DFT results

According to TASK, AsGa3InNP2 in Pmm2 ((001) biaxial strain, ε_∥ = +3%, ε_⊥ = 0) has a calculated band gap of 0.65 eV.
At the r2SCAN level, Hg4Bi7Sb (mercury bismuth antimonide) in P3m1 shows a volume of 33.3 Å³/atom.
At the PBEsol level, Rb2ZnBr4 in I4/mmm shows a volume of 32.6 Å³/atom. When Rb2ZnBr4 (Pna21) is measured, the volume is 35.64 Å³/atom (diffraction).
At the r2SCAN level, NaAlS2 in C2/c shows a mean distance from the Na site to its 6 nearest neighbours of 2.980 Å.
At the PBEsol level, Ca2MgAu in Cmmm shows a density of states within about 0.4 eV of the Fermi level of 0.708 states/eV per atom.
According to r2SCAN, intermetallic TaW3 in P2/m has an energy of formation of -0.08 eV/atom.
At the HSE06 level, intermetallic Ti6Zn4AlCd in C2/m (remark: doubtful) shows a volume of 16.2 Å³/atom.
According to PET-OMAD-S (machine-learned potential), CNTaTi in R-3m (remark: without LO-TO splitting) has a top optical phonon of 716 cm-1.
At the PBEsol level, ordered Ge0.5Si1.5C3 in Cm (at p = 15 GPa) (remark: without LO-TO splitting) shows a top optical phonon of 1133 cm-1.
According to PBEsol+SOC, VFeSb (vanadium iron antimonide) in P63/mmc (+1.5% axial strain in the [1-100] direction) has a calculated band gap of 0.00 eV.
At the PBEsol level, intermetallic V6CoPd in Pm-3 (remark: doubtful) shows an electron-phonon coupling constant λ of 0.810 and an electrons' mean free path at 300 K of 1.456 nm.
According to LDA, SrHfF6 in R-3m (remark: doubtful) has a hole mass (harmonic mean over directions) of 2.682 m_e.
According to PBEsol, BaSe3 in Aea2 has an energy of formation of -1.01 eV/atom.
At the PBEsol level, zinc-blende beryllium sulfide ((111) in-plane biaxial strain of -1.5%) (remark: without LO-TO splitting) shows a top optical phonon of 600 cm-1.
According to r2SCAN+SOC, Rh3PtGa2 in P2/m has a volume of 14.0 Å³/atom.
According to r2SCAN, intermetallic CaHg in Cmcm (lattice parameters set to CaZn values) has a density of states within about 0.2 eV of the Fermi level of 0.712 states/eV per atom and a mean Fermi velocity of 4.816 10⁵ m/s.
At the r2SCAN level, Co3Pt3Ru3TaV2 in P-1 shows a density of states within about 0.4 eV of the Fermi level of 0.709 states/eV per atom, a highest zone-centre vibration of the computed cell of 268.7 cm⁻¹ and an energy of mixing from VRuCoPt and TaRuCoPt in the Pmmm structure of 11.95 meV/atom.
At the PET-OMat-S (machine-learned potential) level, intermetallic Pt2CuIn in Pmmm shows a volume of 15.8 Å³/atom.
According to r2SCAN, HgRhF6 (mercury rhodium fluoride) in R-3 has a lowest optical phonon at the zone centre (negative if imaginary) of 96.15 cm⁻¹.
At the r2SCAN+SOC level, NaGaIn2Br6 (sodium gallium indium bromide) in R-3 shows a hole mass (harmonic mean over directions) of 2.241 m_e.
At the PBEsol level, O7Si2SrZr in C2 shows a transverse speed of sound in a polycrystal of 3.833 km/s and an elastic Debye temperature of 544.5 K.
According to rev-vdW-DF2, C7Ge5Ti2 in R3m has a calculated band gap of 0.82 eV.
According to HSE06, intermetallic MgZr3 in I4/mmm ((001) in-plane biaxial strain of -0.75%) has a lowest optical phonon at the zone centre (negative if imaginary) of 75.98 cm⁻¹.
According to HSE03, MgCu4P2 (magnesium copper phosphide) in P42/mnm ((001) in-plane biaxial strain of -0.8%) has a volume of 13.8 Å³/atom.
At the r2SCAN+rVV10 level, MgZnTe2 in R3m shows a calculated band gap of 1.84 eV.
At the AM05 level, NiAs-type magnesium telluride ((0001) biaxial strain, ε_∥ = +1.5%, ε_⊥ = 0) (remark: without LO-TO splitting) shows a top optical phonon of 297 cm-1.
According to TPSS, BaCuAs2 (barium copper arsenide) in Cmcm ((001) in-plane biaxial strain of -1.5%) has a density of states within about 0.2 eV of the Fermi level of 0.340 states/eV per atom.
According to HSE06, KVCl6 (potassium vanadium chloride) in R-3 has a calculated smallest direct gap of 2.016 eV.
According to MS0, TaMoN2 (tantalum molybdenum nitride) in P-6 has an energy of formation of -0.67 eV/atom.
At the PBEsol level, AsCa2Li2P in P-4m2 (remark: doubtful) shows a mean electron mass of 0.61 m_e.
At the rMS-RPBEl level, intermetallic TaW2Ru in F-43m shows a density of states within about 0.2 eV of the Fermi level of 0.699 states/eV per atom and a mean Fermi velocity of 4.237 10⁵ m/s.
According to PBEsol, Au4In4LaSc2Y in C2/m has a bulk modulus of 83 GPa.